Computed values

r2SCAN run on monoclinic Ti4Si3Ge (P2/m), -1% (100) biaxial strain finished: a-axis lattice constant = 4.365 Å, b lattice parameter = 3.606 Å, c lattice constant = 7.498 Å, mass per unit volume = 4.910 g/cm^3, nearest-neighbor distance averaged over all atoms = 2.588 Å, min. Si–1NN distance = 2.566 Å
PBEsol run on tetragonal TiNbCu3 intermetallic (I4mm) finished: a-axis lattice constant = 3.075 Å, c lattice constant = 14.44 Å, mass per unit volume = 8.062 g/cm^3, nearest-neighbor distance averaged over all atoms = 2.553 Å, min. Cu–1NN distance = 2.493 Å, longest Cu–neighbour distance in the first coordination sphere = 3.232 Å
SevenNet-l3i5 (machine-learned potential) run on 2H-SiGe finished: volume = 22 Å^3/atom
r2SCANh run on rhombohedral zinc indium aluminum oxide Zn2InAl3O8 (R-3m), applied [1-100]–[0001] shear of +3.6% finished: theoretical minimum direct band gap = 4.458 eV
revPBE run on NaCl (sodium chloride), +1% [001] uniaxial strain (remark: without LO-TO splitting) finished: maximum zone-center phonon frequency (no LO-TO splitting) = 134 1/cm; vs experimental value: NaCl (Fm-3m): highest zone-centre phonon = 164 cm⁻¹ (film, far-infrared transmission)
PBE run on wurtzite BP (P63mc), +1% biaxial strain in the (0001) plane finished: theoretical minimum direct band gap = 2.682 eV; vs experimental value: BP (F-43m): smallest direct gap = 4.25 eV (film, photo- and electroreflectance)
r2SCAN run on Rb3NbO8 (I-42m) finished: electron band mass = 2.48 m₀
PET-OMAD-S (machine-learned potential) run on monoclinic GeSi3C3Sn (C2), +1.5% (001) biaxial strain finished: elastic strain energy = 5.357 meV per atom, average in-plane stress (tensile positive) = 4.039 GPa
SevenNet-l3i5 (machine-learned potential) run on tetragonal barium strontium hafnium oxide BaSrHf2O6 (P4/mmm), applied [110]–[001] shear of +1.5% finished: elastic strain energy = 0.839 meV per atom, τ = 1.235 GPa
PBEsol run on orthorhombic PtFeNi2 intermetallic (Pmmm) (remark: not the ground state) finished: D(E) averaged from about 0.4 eV below to about 0.4 eV above E_F = 1.431 states/eV per atom, maximum site-projected spin moment = 2.721 μ_B
SevenNet-l3i5 (machine-learned potential) run on trigonal barium niobium oxide Ba4Nb2O9 (P-3m1) finished: volume = 18 Å^3/atom
r2SCAN0 run on orthorhombic magnesium tin tantalum oxide MgSnTa2O8 (Amm2), +1% (010) biaxial strain, out-of-plane dimension fixed finished: theoretical electronic band gap = 4.8 eV